DFT results

DFT (LDA) predicts that thiospinel Cr2MnS4 (remark: not the ground state) has a maximum local spin moment of 4.034 Bohr magnetons. Experimentally, it has an ordered moment of 4.7 μB (for Mn, at 4.2 K, by neutron diffraction). DFT-PBE gives FeCoSi [Pnma] a maximum local spin moment of 1.930 Bohr magnetons. DFT-PBEsol predicts that PdFe [Pm-3m] (remark: not the ground state) has a maximum local spin moment of 3.004 Bohr magnetons. Experimentally, PdFe (P4/mmm) has an ordered moment of 2.9 μB (for Fe, neutron diffraction). DFT-PBE predicts that Hg2Mn3O8 [C2/m] has a maximum local spin moment of 2.746 Bohr magnetons. rev-vdW-DF2 predicts that VWSe2Te2 [P-6m2] has a maximum local spin moment of 0.791 Bohr magnetons. DFT-r2SCAN predicts that In2CuGeO6 [P-6m2, no. 187] has a maximum local spin moment of 0.741 Bohr magnetons. DFT-PBE gives SnPtCe [Pnma, no. 62] a maximum local spin moment of 0.330 Bohr magnetons, an average DOS within approximately ±0.4 eV of the Fermi level of 1.816 states/eV per atom and a near-E_F spin polarization of 42.23 %. Experiment gives SnPtCe (Pnma) an ordered moment of 0.84 μB (single crystal, for Ce, 2 K, neutron diffraction). PBE+U gives MnRuGd2O6 [Fm-3m, no. 225] a maximum local spin moment of 6.854 Bohr magnetons.